First-principles data

compound	space group	system	theory	remark	result	experimental value
Be₂Si₃C₄	P4̄2m, no. 111	-	HSE06	-	volume 9.2 Å³ per atom	-
LiHoO2	P21/c	-	the study of doping limits (r2SCAN, against HSE06's band edges)	-	p-type doping limit above the valence-band top 1.38 eV; n-type doping limit below the conduction-band bottom 0.45 eV	-
Ti₃Mg₂N₂	P3̄m1, no. 164	-	r²SCAN	-	bulk modulus 107 GPa	-
(170)-oriented NiZr₃ surface	Cmcm, no. 63	no spin	r²SCAN	-	surface energy 1.65 J/m²	-
SnW₁₃V₃As	I4mm, no. 107	-	PBEsol	-	mean surface energy of the equilibrium shape 1.09 J/m²; share of the equilibrium shape on its main form of face 76 %; flatness of the equilibrium shape 6.06; elongation of the equilibrium shape 1; sphericity of the equilibrium shape 0.56; formation energy of a 5 nm particle 0.179 eV per atom	-
Mo₂BaRb₂O₈	R3̄m, no. 166	-	r2SCAN+rVV10	-	net magnetic moment 0.00 μB per atom	-
Ga₄MgLi₂Se₈	P4̄, no. 81	-	r2SCAN+rVV10	-	shear modulus 18.9 GPa; Young's modulus 49 GPa	-
Ca3Au2O4	C2/m	-	the study of doping limits (r2SCAN, against HSE06's band edges)	-	p-type doping limit above the valence-band top 0.19 eV; n-type doping limit below the conduction-band bottom 1.67 eV	-
Ca2O(O2)	P2/c	(100) surface	r2SCAN+rVV10	-	surface energy 0.64 J/m²	-
(001)-oriented GaNi₅As surface	P4/mmm, no. 123	slab: large	the study of adsorption in BEEF-vdW (on RPBE's structures)	-	spread of the adsorption energy of H over BEEF-vdW's ensemble 0.08 eV; spread of the adsorption energy of O over BEEF-vdW's ensemble 0.18 eV; spread of the adsorption energy of H less that of O over BEEF-vdW's ensemble 0.21 eV	-
(111)-oriented Al₇Pt₃ surface	Im3̄m, no. 229	-	r²SCAN	-	surface energy 1.31 J/m²	-
BeNi₆Ta	Fm3̄m, no. 225	-	r²SCAN	-	volume 11.0 Å³ per atom	-
HfTi2Ru2Ir	P-3m1	-	r²SCAN	-	bulk modulus 225 GPa	-
ordered Mg₀.₂₅Cd₀.₇₅Te	Pmn2₁, no. 31	interstitial H	r²SCAN	-	binding energy of one added H atom -1.90 eV; volume that one added H atom takes up 16.3 Å³; change of the cell's net moment with one H atom added 1 μB	-
WRh₂O₆	P3̄1m, no. 162	-	PBEsol	-	net magnetic moment 0.00 μB per atom	-
Li6BiTaO8	P2	(10-1) surface	r²SCAN	-	surface energy 0.83 J/m²	-
(100)-oriented SiBAsO₆ surface	P2₁, no. 4	against: CdTe	r2SCAN+rVV10	-	semilocal ionisation energy 10.14 eV; semilocal electron affinity 4.76 eV	-
TaCu₂AgTe₂Se₂	Cmm2, no. 35	interstitial H	the study of a defect (r2SCAN, against HSE06's band edges)	-	defect's formation energy in mid-gap, under the growth that favours it 1.95 eV	-
NbLi₂NaSi₄O₁₂	C2, no. 5	-	r²SCAN	-	calculated band gap 4.87 eV	-
TaSc₂S₆	R3̄, no. 148	-	r2SCAN+D4	-	density 4.03 g/cm³; energy above competing phases 113 meV/atom; states at Fermi level 0.38 per eV per atom	-
Cu₂Si₂O₅	P2₁/c, no. 14	-	r2SCAN+U+rVV10	-	formation energy -2.16 eV per atom	-
LuScO3	P-1	-	r²SCAN	-	net magnetic moment 0.00 μB per atom	-
Mn2TiO5	C2/c	-	HSE06	-	largest atomic moment 3.24 μB; magnetisation 0.00 T; lead of parallel spins over the best other order -34 meV per magnetic atom	-
(001)-oriented MgLi₃Cs₄SbTe₃ surface	P2₁/m, no. 11	-	HSE06, as a correction to r2SCAN+rVV10	-	ionisation energy by HSE06 1.93 eV; electron affinity by HSE06 at the most stable face 0.02 eV	-
Bi₂O₃	I2₁3, no. 199	no spin	HSE06	-	volume 18.3 Å³ per atom	Bi2O3 (P-421c): volume 16.91 Å³/atom (diffraction)
ordered Sn₀.₇₅Ge₀.₂₅S₂	P2/m, no. 10	-	r2SCAN+rVV10	-	net magnetic moment 0.00 μB per atom	-
CaY12Zr2TcO24	R-3	-	r²SCAN	the magnetic order is undecided	largest atomic moment 0.67 μB; magnetisation 0.02 T; lead of parallel spins over the best other order 0.0 meV per magnetic atom	-
InNi₃N	Pm3̄m, no. 221	-	r2SCAN+rVV10	-	bulk modulus 210 GPa	-
CuErO₂	P6₃/mmc, no. 194	-	r²SCAN	-	shear modulus 38 GPa; Young's modulus 105 GPa	-
Cu₂S	P3̄1c, no. 163	-	r²SCAN	-	formation energy -0.11 eV per atom	Cu2S (α): formation enthalpy -81.3 kJ/mol, or -0.281 eV/atom (298.15 K)
In₄CdP₄Se	R3m, no. 160	-	r2SCAN+rVV10	-	volume 26.0 Å³ per atom	-
LiSi₂N₃	Cc, no. 9	-	r²SCAN	-	net magnetic moment 0.00 μB per atom	-